Computed values

DFT (PBE) predicts that orthoferrite FeSmO3 in Pnma has a lattice constant a of 5.699 Å, a lattice constant b of 7.724 Å and a lattice constant c of 5.389 Å. When FeSmO3 (Pnma) is measured, a = 5.592, b = 7.708, c = 5.399 Å (296 K, diffraction, on the paper's own axes).
r2SCAN meta-GGA predicts that LiBH4 in Pnma has a lattice constant a of 7.195 Å, a lattice constant b of 4.366 Å and a lattice constant c of 6.574 Å.
SCAN predicts that NaBO2 in R-3c has a formation energy of -2.5 eV/atom. When it is measured, the formation enthalpy is -977 kJ/mol (298 K).
SCAN gives tetragonal YPO4 a calculated band gap of 6.6 eV. In experiments on it, the optical gap is 8.55 eV (powder, 7 K, exciton peak in VUV luminescence excitation spectrum).
revPBE gives jadarite LiNaHSiB3O8 a calculated least direct gap of 5.30 eV.
r²SCAN+rVV10 predicts that chalcopyrite GaCuSe2 in I-42d has a cohesive energy of 3.70 eV per atom. Measurements on it find a cohesive energy of 3.456 eV per atom (mass spectrometry).
r²SCAN+rVV10 gives tiemannite (HgSe) a volume of 29 Å³/atom. When it is measured, the volume is 28.15 Å³/atom (diffraction).
r²SCAN0 gives ZrCl3 in P63/mcm (remark: in its own antiferromagnetic order) a net magnetic moment of 0.0 μB/atom.